First-principles data

We ran PBEsol on trigonal AlGaInN₃ in P3m1, #156 (+1.5% biaxial strain in the (0001) plane) and found that its lattice constant a is 3.315 Å, its lattice constant c is 15.95 Å, its density is 5.549 g/cm³, its ⟨d_NN⟩ is 1.955 Å, its shortest bond length from Ga to its first coordination sphere is 1.929 Å and its maximum first-shell bond length around gallium is 2.007 Å.
When orthorhombic Al₄Y₄Ge₃Si in Amm2, #38 (+3% biaxial strain in the (001) plane) is calculated with LDA, the atomic volume is 19.8 Å3/atom.
When L12 Sn₃La is calculated with MACE-MPA-0 (machine-learned potential) (remark: without LO-TO splitting), the ω_max(Γ) is 127 cm^-1.
We ran MACE-MPA-0 (machine-learned potential) on CuPt-ordered Ga2PAs in R3m (-1% biaxial strain in the (0001) plane) and found that its lowest zone-center optical phonon frequency (negative if imaginary) is 74.44 cm^-1.
When W3MoS6Se2 in P3m1 (+3% uniaxial strain along [11-20], other dimensions held) is calculated with optB88-vdW, the conduction-band effective mass is 0.65 m_0.
When an atomically thin sheet of SnSeTe is calculated with r²SCAN (remark: doubtful), the electron affinity (EA) is 5.59 eV.
We ran WC on tetragonal CaRb₂H₄ in I4/mmm, #139 (-1% biaxial strain in the (110) plane) and found that its conduction-band effective mass is 0.71 m_0.
We ran MACE-MPA-0 (machine-learned potential) on orthorhombic Ir₃RhO₈ in Cmmm, #65 and found that its incompressibility is 240 GPa.
We ran PBE+D3(BJ) on CdI2-type HfSe₂ (+4.5% shear strain between [11-20] and [0001]) and found that its E(ε) − E(0) is 2.173 meV atom⁻¹ and its shear stress component is 0.632 GPa.
We ran SevenNet-0 (machine-learned potential) on orthorhombic GeNbO₃ in Amm2, #38 and found that its atomic volume is 14.0 Å3/atom.
Measurements on CrSBr (Pmmn) find a band gap of 1.54 eV (FeOCl-type layered, scanning tunnelling spectroscopy). We ran B3LYP on orthorhombic CrSBr in Pmmn, #59 and found that its computed band gap is 2.10 eV.
When rhombohedral SnGaO₂ in R3̄m, #166 (at 7.5 GPa) is calculated with r²SCAN, the DOS near E_F (about ±0.2 eV) is 0.088 states/eV per atom.
When hexagonal TiAgSc₂N₄ in P6̄m2, #187 (-1% biaxial strain in the (0001) plane) is calculated with PBEsol, the atomic volume is 12.6 Å3/atom.
We ran PET-OMat-S (machine-learned potential) on cubic ReNa₂Cl₆ in Fm3̄m, #225 (remark: without LO-TO splitting) and found that its ω_max(Γ) is 349 cm^-1.
We ran PBEsol on rhombohedral Zn₄CdS₅ in R3m, #160 (+2.4% biaxial strain in the (0001) plane, other dimensions held) and found that its ⟨d_NN⟩ is 2.361 Å, its shortest bond length from Cd to its first coordination sphere is 2.494 Å and its maximum first-shell bond length around cadmium is 2.540 Å.
When GeSi9 in I-4 (-2.4% biaxial strain in the (001) plane) is calculated with GFN1-xTB (tight binding), the atomic volume is 21.7 Å3/atom.